Measurements on unstrained GaSe (P63/mmc) find a volume of 24.13 Å³/atom (diffraction).
Task: estimate the HSE06+D3 result for beta-GaSe [P63/mmc] (+2% uniaxial strain along [11-20]).
Answer: cell volume per atom 25 Å³/atom